Calculated properties

HSE12 run on tetragonal Pt2CoAl [P4/mmm] finished: lowest ω_opt(Γ) (< 0 if imaginary) = 102.1 cm-1
PBEsol+D3(BJ) run on orthorhombic Zn2SiO4 (zinc orthosilicate) [Cmmm] finished: effective mass of electrons = 0.25 m₀
r2SCAN run on PtRu3 [Pm-3m] finished: lowest ω_opt(Γ) (< 0 if imaginary) = 128.0 cm-1
HISS run on tetragonal LuZnGa5 [P4/mmm] finished: volume per atom = 18.4 Å^3/atom
r2SCAN run on tetragonal CsMg4Bi3 [P4/mmm] finished: m_h* (harmonic average over directions) = 0.724 m₀
TPSSh run on 1T-hafnium(IV) selenide [P-3m1], +1% uniaxial deformation along [0001], cell otherwise fixed finished: calculated energy band gap = 1.04 eV; vs measured: unstrained HfSe2 (CdI2 type, P-3m1): band gap 1.13 eV (indirect, optical absorption)
PBEsol run on trigonal SrCoO2 [P3_121] finished: near-Fermi-level density of states (DOS, window half-width ≈ 0.4 eV) = 0.558 states/eV per atom, spin polarization near E_F = -82.53 %, maximum zone-centre phonon frequency ω_max of the modelled cell = 610.0 cm-1, maximum spin magnetic moment on a single atom = 2.274 Bohr magnetons
LDA run on monoclinic CsCdAs [C2/m] (remark: doubtful) finished: m_h* (harmonic average over directions) = 0.281 m₀
PET-MAD-S 1.6 (machine-learned potential) run on K2Te [Fm-3m] finished: volume per atom = 45.2 Å^3/atom; vs measured: volume 45.15 Å³/atom (diffraction)
rVV10 run on monoclinic MgVBr4 [P2/m] finished: calculated energy band gap = 1.28 eV
r2SCAN run on orthorhombic Ba4BiAsO8 [Cmmm] finished: lowest ω_opt(Γ) (< 0 if imaginary) = 15.21 cm-1
PBEsol run on trigonal LaHgO6I [P312] (remark: without LO-TO splitting) finished: ω_max(Γ) = 687 cm-1